## IrPdSi2 in Pmn21, substitutional zinc impurity at the palladium site, with 25% zinc
WC results
near-Fermi-level density of states (DOS, window half-width ≈ 0.4 eV): 0.280 states/eV per atom

## B2 YCu, (1 1 0) facet, 9.7 Å slab
GGA-PBEsol results
near-Fermi-level density of states (DOS, window half-width ≈ 0.2 eV): 0.828 states/eV per atom

## pyrargyrite silver thioantimonite in R3c, substitutional silicon impurity at the antimony site, 1 in every 4 substituted
vdW-DF-cx results
calculated largest energy gap near the Fermi level: 0.247 eV
calculated ε(lowest unoccupied) − ε(highest occupied): 0.000 eV
experimental value: undoped Ag3SbS3 (R3c): band gap = 1.9 eV (approximate)

## WMoTe4, substitutional bismuth impurity at the molybdenum site in a sheet, 1 in every 6 substituted
GGA-PBE results
substitution energy E_sub: 2.61 eV

## bismuth tellurochloride in P63mc, neutral bismuth self-interstitial, biaxial ε_∥ = -1%, (0001) plane in the ordered lattice's basis, cell size 24 atoms, μ_i at pure-element values
PET-OMat-S (machine-learned potential) results
remark: doubtful: it includes the strain energy of another functional's geometry
E_f: 2.22 eV

## Pb4SnS3Te2 in I4mm, (010) surface, 12.5 Å film
r2SCAN+rVV10 results
conduction band minimum below the vacuum level: 3.36 eV

## W2TaMoGe2Si6 in I4mm
DFT-LDA results
calculated band-gap energy: 0.00 eV

## CuPt-ordered InGaSb2, (11-20) facet, 9.1 Å slab
GGA-PBE results
ionization energy: 4.57 eV

## W2Re, (001)-oriented film, slab thickness ca. 13 Å, Miller indices {110} in the underlying cubic lattice, V substitution at the outermost W positions
DFT-LDA results
average distance from each atom to its closest neighbor: 2.529 Å
thickness between the outermost atoms: 10.42 Å
substituent–host nearest-neighbor distance in the film: 2.446 Å

## AgAl in R-3m, neutral silver monovacancy, 32-atom supercell, Al-rich conditions
r2SCAN+D3(BJ)-ATM results
E_f: 0.69 eV

## BaSrZrTiO6 in Pmmm
optB88-vdW+U results
remark: doubtful: it includes the strain energy of another functional's geometry
alloy formation enthalpy from the P4/mmm parent compounds Ba2ZrTiO6 and Sr2ZrTiO6: 3.138 meV/atom

## barium tritelluride in P-421m
GGA-PBEsol results
cell parameter a: 7.893 Å
unit cell dimension c: 4.241 Å
crystal density: 6.538 g/cm^3
average distance from each atom to its closest neighbor: 3.128 Å
shortest interatomic distance: 2.983 Å
experimental value: a = 7.915, c = 4.43 Å

## Si3Ge in Imm2, (010) surface, 12.9 Å film, hydrogen-capped
HSE06@PBE results
conduction band minimum below the vacuum level: 3.61 eV

## CdPtF6 in R-3, neutral cadmium monovacancy, 32-atom supercell
HSE results
calculated largest energy gap near the Fermi level: 2.775 eV
calculated ε(lowest unoccupied) − ε(highest occupied): 0.000 eV
net spin magnetization integrated over the cell: 2 μB
maximum local spin moment: 0.257 μB

## Ti2CO2 in I-4m2, substitutional nitrogen impurity at the carbon site, 1 in every 5 substituted
DFT-LDA results
remark: doubtful: it includes the strain energy of another functional's geometry
substitution energy E_sub: -3.55 eV

## FeCo3B2 in Fmm2, (1 1 0) facet, 7.3 Å slab
GGA-PBE results
average distance from each atom to its closest neighbor: 2.032 Å
extent of the slab's atomic coordinates along the surface normal: 6.255 Å
shortest interatomic distance: 1.924 Å